Computed values

[rev-vdW-DF2] monoclinic Te2Br (C2/m): total magnetic moment per atom = 0.00 Bohr magnetons per atom
[r²SCAN+rVV10] triclinic FeCsSbBr6 (P-1): formation energy per atom = -0.98 eV atom⁻¹
[DFT (PBE)] Cs2WF6 (C2/m): V/N = 20.6 A^3/atom
[r²SCANh] trigonal MoCuK2F6 (P-3m1): V/N = 15.8 A^3/atom
[DFT (PBE)] orthorhombic PbTlI3 (Cmcm): formation energy per atom = -0.67 eV atom⁻¹
[r²SCAN+U] AgMnF3 (Pm-3m): highest magnetic moment on any atom = 4.19 μ_B, saturation magnetization = 0.00 T, lowest energy among non-FM spin configurations, referenced to FM = -20 meV per magnetic atom
[DFT (r2SCAN)] Np3Ga8 (P6/mmm): highest magnetic moment on any atom = 3.89 μ_B, saturation magnetization = 0.65 T, magnitude of the spin polarization at the Fermi level = 8 %, lowest energy among non-FM spin configurations, referenced to FM = 56 meV per magnetic atom
[DFT (r2SCAN)] tetragonal PaBr4 (I4_1/amd): V/N = 32.2 A^3/atom; vs experimental value: volume 30.98 Å³/atom (diffraction)